Simulation summary

When one Xe atom in fluorosilicate glass (SiOF) with 7% F (modelled as Si36F8O68) (at one cell's bottleneck, in a ring of 7 Si and 7 O atoms, centred 2.47 Å from the nearest atom of the undisturbed glass, closest contact Xe to O 2.94 Å, at the transition state) is calculated with r2SCAN+rVV10 (remark: the glass is a bond-switching model), the Bader charge on Xe is 0.05 e, the greatest distance moved by any atom of the glass is 0.50 angstrom and the strain energy of the glass network is 0.49 eV. We ran RPBE-D3//r2SCAN+rVV10 on HBr adsorbed on hydroxylated monoclinic HfO2(001), with 7.6 bridging OH per nm² (coverage 0.95 per nm², reacted: split into Br (on Hf) and H (on O), 1 Br-H bond opened) (remark: not checked against measurements; other products may be lower) and found that its energy of reactive adsorption from the gas phase, negative for exothermic adsorption is -1.35 eV. When B82-Zr₂Al (r2SCAN-relaxed structure) is calculated with PBEsol + Boltzmann transport with a constant mean free path (remark: the same calculation in r2SCAN missed its lab check; a component's sign depends on the scattering that is assumed), the ordinary R_H at 295 K (H ∥ a, low-field limit, negative if electron-like) is -0.408 ×10⁻¹⁰ m³/C, the low-field ordinary Hall coefficient R_H at 295 K for B ∥ c is 3.42 ×10⁻¹⁰ m³/C and the 295 K ordinary Hall coeff. (low field, avg. over directions, − for electrons, + for holes) is 0.869 ×10⁻¹⁰ m³/C. We ran B2GP-PLYP-D3(BJ)//ωB97X-D3(BJ) on the gas-phase dissociation In(C5Me5)Me → InMe + C5Me5 (remark: not checked against measurements) and found that its BDE at 0 K is 1.12 eV. When α-molybdenum disilicide is calculated with rev-vdW-DF2, the V/N is 14 Å^3/atom. Experimentally, it has a volume of 13.42 Å³/atom (diffraction). When the gas-phase fragmentation of the NbBr anion to Br⁻ and neutral Nb is calculated with ωB97M-V//ωB97X-D3(BJ) (remark: not checked against measurements; a ground state's spin is unsure), the fragmentation energy at 0 K is 1.72 eV. We ran r²SCAN on Ta on B's site in BN (F-43m) and found that its QTAIM charge of the Ta atom with the defect in the +2 charge state is 2.54 e, its QTAIM charge of the Ta atom with the defect in the +1 charge state is 2.17 e and its QTAIM charge of the Ta atom with the defect in the 0 charge state is 1.75 e. When the reactant complex of the gas-phase reaction Al(CH3CH(CH3)O)(CH3)2 + Si(NH2)4 → Al(CH3CH(CH3)O)(CH3)(NH2) + Si(CH3)(NH2)3 (singlet; second reactant: a molecular model of an amino group; surface modeled: silicon nitride) is calculated with PW6B95-D3(BJ)//ωB97X-D3(BJ) (remark: not checked against measurements), the ΔH_298 with respect to the isolated reactants is -115.1 kJ mol⁻¹. We ran PBEsol on vanadium incorporated on the Ni sublattice in MnP-type nickel monosilicide (remark: not checked against measurements) and found that its relaxation volume is 5.4 Å3, its solute local moment is 0.0 μ_B, its defect-induced change in total magnetic moment is 0.0 μ_B, its dE_f/dε for biaxial strain in the (001) plane, tension positive is -15 meV/% and its slope of defect formation energy vs. axial tensile strain, uniaxial stress in the [100] direction is -40 meV/%. When a suspended 10-cation-layer-thick TiO₂ membrane cut parallel to the (110) plane of anatase (I41/amd) (pristine surface) is calculated with r2SCAN+rVV10 (remark: this method missed its lab check), the cation interlayer relaxation Δd_1,2 vs. bulk (counted from the surface inward, top and bottom averaged) is -42.1 %, the cation interlayer relaxation Δd_2,3 vs. bulk (counted from the surface inward, top and bottom averaged) is 26.4 %, the cation interlayer relaxation Δd_3,4 vs. bulk (counted from the surface inward, top and bottom averaged) is -17.2 %, the cation interlayer relaxation Δd_4,5 vs. bulk (counted from the surface inward, top and bottom averaged) is 13.9 % and the cation interlayer relaxation Δd_5,6 vs. bulk (counted from the surface inward, top and bottom averaged) is -12.2 %. When a Zn atom (bonded to 4 O at 1.93 to 2.10 Å) in a-In–Ga–Zn–O with cation ratio In:Ga:Zn = 1:2:1 (quenched, defect-free, sample ID 2) is calculated with LAK on r2SCAN geometries (remark: such values missed their lab check; a learned potential made the glass; the sign means little, as η is near 1), the zinc-67 quadrupolar coupling C_Q is 10.4 MHz. We ran ωB97M-V without VV10//ωB97X-D3(BJ) on gaseous OsBr2 (name: osmium dibromide) and found that its permanent dipole moment is 0.01 D.